| Crystal | Space group | Case | Theory | Result | lab value |
|---|---|---|---|---|---|
| Cd3Zn2Te3Se2 | Cm, No. 8 | - | HSE06 hybrid DFT | G_Hill 18.66 GPa; VRH Young's modulus 49.36 GPa; energy relative to the composition-weighted average of Cd3Zn2Se5 and Cd3Zn2Te5 in their Cm forms 15.23 meV/atom; Poisson's ratio (Hill) 0.323; polycrystalline longitudinal elastic wave velocity v_l 3.573 km/s; v_t (polycrystal) 1.829 km/s | - |
| Pt2AgSe4 | P2/m, No. 10 | P dopant on a Se site (PSe) (next to 1 Ag and 3 Pt), 1 out of 16 | r²SCAN+D3(BJ) | substitution energy 0.50 eV | - |
| BiTlF6 | R-3, No. 148 | - | r2SCAN meta-GGA | theoretical largest energy gap near the Fermi level 2.972 eV; theoretical HOMO-LUMO gap 2.972 eV | - |
| cubic Laves phase CaRh2 | - | - | r2SCAN meta-GGA | unit cell dimension a 7.511 angstrom | a = 7.525 Å (experimental value quoted from Wood and Compton) |